Computed values

At the r2SCAN+U level, CoSbO4 (space group I4_1md, tetragonal) (non-spin-polarized) shows a volume per atom of 10 Å3/atom.
According to r2SCAN+U, LiV3O4 (space group Pmmm) has a volume per atom of 9 Å3/atom.
At the PBE level, Ni5Al3Si2 (space group R-3m, rhombohedral) shows a volume per atom of 12 Å3/atom.
In the lab, SrI2 (Pbca) shows a volume of 41.18 Å³/atom (diffraction). At the vdW-DF3-opt2 level, SrI2 (space group P-3m1) shows a volume per atom of 44 Å3/atom.
At the r2SCANh level, chalcopyrite LiInSe2 (space group I-42d) shows a volume per atom of 26 Å3/atom.
According to PBE, Cr2TiO6 (space group C2/c, monoclinic) has a volume per atom of 11 Å3/atom.
According to r2SCAN+rVV10, RbCuAu2Te2 (space group Cmme, orthorhombic) has a volume per atom of 28 Å3/atom.
Experimentally, NaNbO3 (R-3) has a volume of 12.83 Å³/atom (diffraction). According to r2SCAN, ilmenite-type NaNbO3 (space group R-3) has a volume per atom of 13 Å3/atom.
At the PBE level, Ru2AlB2 (space group Cmmm, orthorhombic) shows a volume per atom of 11 Å3/atom.
At the r2SCAN level, Zr2WNiSi2 (space group P-62m, hexagonal) shows a volume per atom of 16 Å3/atom.
Experiment gives OsSb2 (Pnnm) a volume of 21.26 Å³/atom (diffraction). At the PBE level, OsSb2 (space group Pa-3, cubic) shows a volume per atom of 23 Å3/atom.
In the lab, Pb4Cu(SO4)2(OH)6 (P-1) shows a volume of 12.11 Å³/atom (diffraction). According to r2SCAN+rVV10, Pb4Cu(SO4)2(OH)6 (space group P-1, triclinic) has a volume per atom of 12 Å3/atom.